First-principles data

MACE-MPA-0 (machine-learned potential) run on Ge3SSeTe (space group P3m1) (remark: without LO-TO splitting) finished: highest optical phonon frequency at Γ = 228 cm-1
PBEsol run on marcasite RuP2 (100) surface, 10.2 Å thick layer finished: work function = 5.00 eV
PBEsol run on Cd2SrAs2 (space group P-3m1) finished: unit-cell edge length a = 4.441 Å, lattice parameter c = 7.337 Å, volumetric mass density = 6.125 g/cm3, mean nearest-neighbour (NN) spacing = 2.797 Å, minimum distance between any two atoms = 2.710 Å [experiment: a = 4.46, c = 7.42 Å]
PBEsol run on CaMgHfGe2 (space group Cmmm) finished: unit-cell edge length a = 9.766 Å, unit-cell parameter b = 10.27 Å, lattice parameter c = 4.025 Å, volumetric mass density = 6.386 g/cm3, mean nearest-neighbour (NN) spacing = 2.705 Å, avg. distance from Hf to its 6 NNs = 2.851 Å
PBEsol run on AlB2N3 (010) surface (space group Cc), 4.0 Å thick layer finished: theoretical VBM–CBM gap = 2.50 eV
PBEsol run on Lu2Si2O7 (space group C2/m) (remark: doubtful: it includes the strain energy of another functional's geometry) finished: enthalpy of formation = -3.22 eV per atom
PBEsol run on Al2PAs (space group R3m), neutral Al vacancy (next to 3 As and 1 P), under +1% of biaxial strain in the (0001) plane ({111} on the underlying cubic axes), 64-atom cell finished: average outward displacement of the defect's nearest neighbors = -0.187 Å, largest displacement magnitude among host-lattice atoms = 0.234 Å
PET-OMat-S (machine-learned potential) run on HgCdSSe (11-20) surface (space group R3m), 8.4 Å thick layer finished: surface energy per unit area = 0.19 J/m²
PBE+D3(BJ) run on Ti3F6Br5Cl (space group C2) (remark: doubtful) finished: average high-frequency dielectric constant = 3.793
SevenNet-0 (machine-learned potential) run on YGdN2 (space group P4/mmm) finished: atomic volume = 15.2 Å³/atom
LDA run on C (space group Fmmm), two-dimensional crystal, 4 ML (remark: doubtful: the reference from which the result counts may be unsound) finished: cleavage energy E_cl = 0.13 J/m²
r2SCAN run on Sr4Se3S (space group Pm-3m) finished: electron effective mass m* = 0.40 m_0
PBE run on Co4NbTa (space group F-43m) (remark: doubtful) finished: maximum atom-resolved spin moment = 0.242 μ_B
PBE+D3(BJ) run on WNbS4 (space group Cm), two-dimensional crystal, 2 ML finished: cleavage energy E_cl = 0.62 J/m²
PBEsol run on MoHfSi (001) surface (space group Pnma), 8.1 Å thick layer finished: work function = 4.38 eV
PBE run on MoCrBiAgO8 (space group I-4) finished: volumetric mass density = 6.074 g/cm3, mean nearest-neighbour (NN) spacing = 1.856 Å, unit-cell edge length a = 5.232 Å, lattice parameter c = 11.84 Å, avg. distance from Cr to its 4 NNs = 1.670 Å, avg. distance from Mo to its 4 NNs = 1.788 Å
PBE run on alpha-WO3 (space group P4/nmm), neutral H interstitial, supercell of 32 atoms finished: largest displacement magnitude among host-lattice atoms = 0.007 Å
PBE+D3(BJ) run on ReMoS3Se (space group P3m1), -3% biaxial strain in the (0001) plane finished: unit-cell edge length a = 3.041 Å, lattice parameter c = 12.62 Å
r²SCAN+SOC run on BaSi (100) surface (space group Cmcm), 7.4 Å thick layer finished: density of states N(E) averaged over approximately E_F ± 0.2 eV = 0.752 states/eV per atom
HSE06@PBE run on WMoTe4 (space group Cm) finished: theoretical minimum direct band gap = 1.499 eV
PBE run on Y2SSe2 (space group P-6m2), neutral Y vacancy defect (6-fold site), biaxial ε_∥ = -1%, (0001) plane in the ordered lattice's basis, cell size 35 atoms, μ_i at pure-element values (remark: doubtful: it includes the strain energy of another functional's geometry) finished: defect formation enthalpy ΔH_f = 6.53 eV
PBEsol run on CsCl-type AlIr finished: atomic volume = 13.4 Å³/atom
LDA run on rhombohedral CrBr3, neutral Br self-interstitial, supercell of 32 atoms finished: cell spin magnetic moment = 23 μ_B, maximum atom-resolved spin moment = 3.173 μ_B
rigid-ion Morse (force field) run on SnSiO4 (space group P321) finished: atomic volume = 20.2 Å³/atom
HSE06 run on BiSeI (010) surface (space group Pnma), 6.3 Å thick layer finished: valence band maximum below the vacuum level = 6.07 eV [experiment: BiSeI (Pnma): ionisation energy = 6.3 eV (approximate; BiOI contamination observed on sample surface)]
MACE-MPA-0 (machine-learned potential) run on PdCo3 (space group Imm2) finished: atomic volume = 12.2 Å³/atom
SCAN run on VWO4 (space group P2_1) finished: theoretical VBM–CBM gap = 0.00 eV
PBEsol run on Pt2MoSi3 (space group Pmc2_1), Al-for-Si substitution (next to 2 Mo, 4 Pt and 2 Si), 1 out of 12 finished: ΔE_sub = -0.02 eV
WC run on ZnMn (space group Pm-3m) (remark: not the ground state) finished: magnetization M = 1.42 Bohr magnetons per atom
PBE+D3(BJ) run on MoWS3Se (space group Cm), two-dimensional crystal, thickness 1 layer finished: hole conductivity effective mass (directional harmonic mean) = 0.524 m_0
PBEsol run on Hf4TiC5 (space group C2/m) finished: atomic volume = 11.9 Å³/atom
PET-MAD-S 1.6 (machine-learned potential) run on Pb4TeSe3 (space group R3m) finished: VRH shear modulus G = 10.43 GPa, polycrystalline Young's modulus (Hill) = 26.81 GPa, second-order elastic constant C11 = 33.61 GPa, second-order elastic constant C12 = 13.42 GPa, second-order elastic constant C13 = 15.52 GPa, second-order elastic constant C33 = 31.40 GPa